Formula & Symmetry & Case & Theory & Remark & Result & measured \\
\hline
pyrochlore-type Sc2Si2O7 & - & - & DFT-HSE06 & - & theoretical band gap 5.7 eV & - \\
Nb3NdO9 & Pna21 & (110)-oriented surface & DFT-r2SCAN & - & surface energy 1.2 J/m² & - \\
CuPS & Pbcn & - & an optimally tuned hybrid (PBE-based, with a spin-orbit correction) & - & theoretical excess of the least direct gap over the band gap, by the optimally tuned hybrid 0.19 eV & - \\
WO3 & P4/nmm & - & DFT-HSE06 & - & theoretical band gap 1.7 eV & WO3 (phase not stated): band gap 2.6 eV (direct) \\
Na3H5Se4O16 & P-1 & - & a fit to the RPA's screening (on r2SCAN's bands) & - & inverse range of the screening 1.35 Å⁻¹ & - \\
Ti7AlMg4O16 & P-1 & - & r2SCAN+U & the magnetic order is undecided & largest atomic moment 0.68 μB; magnetisation 0.04 T; lead of parallel spins over the best other order -2 meV per magnetic atom & - \\
Sn5As6 & R3m & no spin & DFT-r2SCAN & - & energy of formation 0.0 eV per atom & - \\
BeAl2O4 & Imma & - & DFT-r2SCAN & - & volume 8 Å³ per atom & BeAl2O4 (Pnma): volume 8.14 Å³/atom (diffraction) \\
VKB2O6 & Cmc21 & - & DFT-r2SCAN & - & volume 14 Å³ per atom & - \\
Si2H2S3 & Pnma & - & HSE06+D3 & - & energy of formation -0.5 eV per atom & - \\
Os5Ti3Ge2 & R-3m & (10-17)-oriented surface & DFT-r2SCAN & - & surface energy 2.8 J/m² & - \\
CsAg2VSeS3 & P1 & - & r2SCAN+rVV10 & - & bulk modulus 22 GPa & - \\
bismuthinite (Bi2S3) & Pnma & - & r2SCAN+rVV10 & - & density 6.81 g/cm³; energy above competing phases -83 meV/atom; cohesive energy 3.32 eV/atom & density 6.7 g/cm³, cohesive energy 2.89 eV per atom (heats of formation) \\
SrCaYTaO6 & P-1 & - & DFT-r2SCAN & - & volume 14 Å³ per atom & - \\
Sn2Hf3C2 & P-3m1 & - & DFT-r2SCAN & - & shear modulus 88 GPa; Young's modulus 218 GPa & - \\
PbIr4W & I4/mmm & - & DFT-r2SCAN & - & net moment 0.0 μB per atom & - \\
Pt2Fe4Y & P42/mnm & - & DFT-r2SCAN & - & volume 16 Å³ per atom & - \\
Mo13N24 & P-6m2 & - & DFT-r2SCAN & - & net moment 0.0 μB per atom & - \\
TiMg2O4 & P4122 & - & DFT-HSE06 & - & energy of formation -3.0 eV per atom & TiMg2O4 (Fd-3m): formation enthalpy -2164 kJ/mol (298 K) \\
InBi3S6 & R3m & - & r2SCAN+rVV10 & - & energy of formation -0.5 eV per atom & - \\
LiBiO2(OH)2 & P21/c & - & r2SCAN+rVV10 & - & net moment 0.0 μB per atom & - \\
TaScGe & I4/mmm & - & DFT-r2SCAN & - & shear modulus 48 GPa; Young's modulus 128 GPa & - \\
Rb2GdScO4 & P2/c & U: 5, valence: 3 & r2SCAN+U, with Gd³⁺ and U = 5 eV & - & position of the highest filled 4f level by r2SCAN+U -4.6 eV; position of the lowest empty 4f level by r2SCAN+U 7.2 eV & - \\
majindeite (Mo3Mg2O8) & - & - & r2SCAN+rVV10 & - & bulk modulus 184 GPa & - \\